Calculated properties

KLaHf$_{2}$O$_{6}$ (#123)
functional: r²SCAN
remark: doubtful
electron effective mass: 0.62 m_e

LiBiTi2O6 (R3), +2% biaxial strain in the (0001) plane, other dimensions held
functional: r²SCAN
energy relative to the unstrained cell: 8.162 meV/atom
mean in-plane stress, positive in tension: 5.453 GPa

Nb$_{2}$MoVO$_{8}$ (#6)
functional: GGA-PBEsol
magnetic moment: 0.1 μB/atom

BiSb3Te6, sheet, +1.5% biaxial strain in its plane
functional: PBE+D3(BJ)
energy relative to the unstrained cell: 3.458 meV/atom
mean in-plane stress, positive in tension: 1.114 N/m

RbGeBrI2 (Cm), +3.6% uniaxial strain along [001]
functional: PBE0
calculated band gap: 2.2 eV

CoIrGeSi (#25)
functional: GGA-PBE
density: 10.89 g/cm³
mean distance to the nearest neighbour: 2.403 Å
lattice constant a: 2.908 Å
lattice constant b: 3.623 Å
lattice constant c: 5.094 Å
mean distance from the Ir site to its 10 nearest neighbours: 2.682 Å

Mg2ZnO3 (P-3m1), +2.4% biaxial strain in the (0001) plane
functional: r²SCAN
remark: doubtful
hole mass (harmonic mean over directions): 1.152 m_e

RuMo (P-6m2), on the lattice of RuIr
functional: LDA
density of states within about 0.2 eV of the Fermi level: 0.874 states/eV per atom
mean Fermi velocity: 5.332 10⁵ m/s
Drude plasma energy (mean over directions): 7.754 eV
Drude plasma energy (in the basal plane): 8.073 eV
Drude plasma energy (along c): 7.071 eV
resistivity times mean free path, ρλ (mean over directions): 5.415 10⁻¹⁶ Ω m²

body-centered cubic Rb, [001] axis strained uniaxially by +1%
functional: RPBE
volume: 101 Å³/atom
measured: unstrained Rb (Im-3m): volume = 88.14 Å³/atom (77 K, diffraction)

α-CuInSe$_{2}$, +1.5% biaxial strain in (001), no Poisson relaxation
functional: PET-OMat-S+D3(BJ) (machine-learned potential)
lowest optical phonon at the zone centre (negative if imaginary): 52.10 cm⁻¹

MoPF (#187)
functional: rev-vdW-DF2
remark: doubtful
density of states within about 0.2 eV of the Fermi level: 1.095 states/eV per atom

zircon-type CaCrO$_{4}$, -0.75% equibiaxial strain in (001)
functional: mBJ
electron effective mass: 2.28 m_e

cubic Cs$_{2}$AgSbBr$_{6}$
functional: LDA
calculated band gap: 0.5 eV
measured: band gap = 1.64 eV (double perovskite, indirect)

B2 NiAl (#221), pressure: 2.5 GPa
functional: CHGNet 0.3.0 (machine-learned potential)
volume: 12 Å³/atom
measured: NiAl (Pm-3m) at ambient pressure: volume = 11.96 Å³/atom (diffraction)

Al2PAs (F-43m)
functional: PBE0@PBE
calculated band gap: 2.7 eV

SnZn2PSb (P4mm)
functional: LDA
density of states within about 0.2 eV of the Fermi level: 0.351 states/eV per atom

InCuS (Pma2)
functional: r2SCAN+rVV10
remark: doubtful: it relaxed to a cell whose proportions differ from the given one's by over 8%
density of states within about 0.4 eV of the Fermi level: 0.171 states/eV per atom

LuScIn$_{2}$N$_{4}$ (#8)
functional: r²SCAN
remark: doubtful
hole mass (harmonic mean over directions): 0.606 m_e

SnSi$_{3}$ (#156), [1$\bar{1}$00] axis strained uniaxially by +2.4%
functional: GFN1-xTB (tight binding)
volume: 24 Å³/atom

ZrNb$_{5}$ (#10)
functional: r²SCAN
density of states within about 0.2 eV of the Fermi level: 1.406 states/eV per atom

HfTi2TaSi4 (Pmmm), at 8 GPa
functional: GGA-PBEsol
density of states within about 0.2 eV of the Fermi level: 0.523 states/eV per atom

Ge$_{5}$SiN$_{8}$ (#216)
functional: LDA
calculated band gap: 1.8 eV

Sb$_{2}$S$_{3}$, nanosheet, uniaxial Δa/a$_{0}$ = +1.6%, with a the shortest lattice vector
functional: GGA-PBE
ionization potential: 5.9 eV

SnO (#166), cell parameters taken from NiO
functional: LDA
highest zone-centre vibration of the computed cell: 645.6 cm⁻¹

CuScF$_{4}$ (#166)
functional: r²SCAN
volume: 12 Å³/atom

TaNbC (#164)
functional: PET-OMat-S (machine-learned potential)
remark: without LO-TO splitting
highest zone-center phonon: 626 cm-1

InGa$_{2}$N$_{3}$ (#8), +1% equibiaxial strain in (100)
functional: GGA-PBE
volume: 13 Å³/atom

Ir5Sn7 (I4mm), -1.5% uniaxial strain along [001]
functional: GGA-PBE
mean transverse strain: 0.422 %

InI (Cmcm), +0.8% uniaxial strain along [010]
functional: HSE06@PBE
calculated smallest direct gap: 1.787 eV

Al$_{8}$As$_{7}$Sb (#6)
functional: LDA
hole mass (harmonic mean over directions): 0.281 m_e

gamma-WO$_{3}$, pressure: 2 GPa
functional: GGA-PBE
remark: doubtful
hole mass (harmonic mean over directions): 1.867 m_e

ScIn$_{3}$O$_{6}$ (#146), +1.6% biaxial strain in (0001), no Poisson relaxation
functional: GGA-PBE
calculated smallest direct gap: 1.970 eV